Simulation summary

At the PBE+D3(BJ) level, W2S3Se (space group P3m1, No. 156) ((0001) plane strained biaxially by +2.4%) (remark: without LO-TO splitting) shows a top optical phonon of 418 cm⁻¹. According to rSCAN, NbCu3Se2S2 (space group Cmm2, No. 35) (remark: doubtful) has a mean electron mass of 1.10 electron masses. According to revPBE, TiZrMn2O6 (space group R3, No. 146) ((0001) plane strained biaxially by -1.5%) has a net moment of 0.0 μB per atom. According to rev-vdW-DF2, TaMoSe4 (space group P-6m2) has an energy of formation of -0.7 eV per atom. According to DFT-LDA, Al2MnO4 spinel has a net moment of 0.0 μB per atom. According to DFT (PBE), ZnSnO2 (space group Pm) has a lattice constant a of 3.597 Å, a lattice constant b of 3.439 Å, a lattice constant c of 5.246 Å, a density of 5.714 g/cm³, a mean distance to the nearest neighbour of 2.036 Å and a β of the conventional cell of 104.5 °. At the GFN1-xTB (tight binding) level, GaInN2 (space group P3m1, No. 156) ((0001) plane strained biaxially by +1%) shows a lowest optical phonon at the zone centre (negative if imaginary) of 78.72 cm⁻¹. In the lab, ZnGeN2 (Pna21) shows a volume of 11.40 Å³/atom (diffraction). According to optB88-vdW, ZnGeN2 (space group P-6m2) has a volume of 14 Å³ per atom. According to r2SCAN meta-GGA, trigonal K2GeF6 (-1.5% axial strain in the [0001] direction) (remark: doubtful) has a hole mass (harmonic mean over directions) of 6.208 m_e. According to DFT (PBE), Ta2NbV2C5 (space group Cm, No. 8) (strained +3.6% in shear between [100] and [010]) has a density of states within about 0.2 eV of the Fermi level of 0.375 states/eV per atom, an energy relative to the unstrained cell of 10.36 meV/atom and a shear stress of 8.668 GPa. At the HSE06 hybrid DFT level, TiZrHf2O8 (space group P2, No. 3) shows a calculated band gap of 4.6 eV. At the DFT (PBE) level, a two-dimensional crystal of PdPtS4 (+3% in-plane biaxial strain) shows an ionization potential of 6.2 eV.